Calculated properties

DFT-PBEsol run on Rb2LuScS4 (P-3m1) finished: atomic volume = 24.3 Å^3/atom
optB86b-vdW run on S (sulphur) (Cmcm) finished: atomic volume = 23.6 Å^3/atom; vs experiment: S (Fddd): volume 26.15 Å³/atom (293 K, diffraction)
optPBE-vdW run on MgHgSiGeAs4 (I-4) finished: atomic volume = 25.6 Å^3/atom
PET-OMAD-S (machine-learned potential) run on ScGa3Se4Te2 (C2) finished: atomic volume = 24.7 Å^3/atom
HISS run on AgHg2GaSe2S2 (Cm) finished: atomic volume = 25.4 Å^3/atom
SevenNet-0 (machine-learned potential) run on ordered Hf0.5Ti0.5N (I41/amd) finished: atomic volume = 10.8 Å^3/atom
PET-OMAD-S (machine-learned potential) run on NaIrSe2 (R-3m) finished: atomic volume = 20.1 Å^3/atom
DFT-PBEsol run on LaPt5 (Cmmm) finished: atomic volume = 18.2 Å^3/atom; vs experiment: LaPt5 (P6/mmm): volume 18.42 Å³/atom (diffraction)
DFT-r2SCAN run on RbKCaPbO4 (P2/m) finished: atomic volume = 16.4 Å^3/atom
rVV10 run on Na3Sr3AsSb2 (P-62m) finished: atomic volume = 30.8 Å^3/atom
DFT-PBEsol run on K2Na2MgZn3P4 (Fmm2), +1% [100] uniaxial strain finished: atomic volume = 21.2 Å^3/atom
MS0 run on Ba2ZrSnO6 (P4/mmm) finished: atomic volume = 14.5 Å^3/atom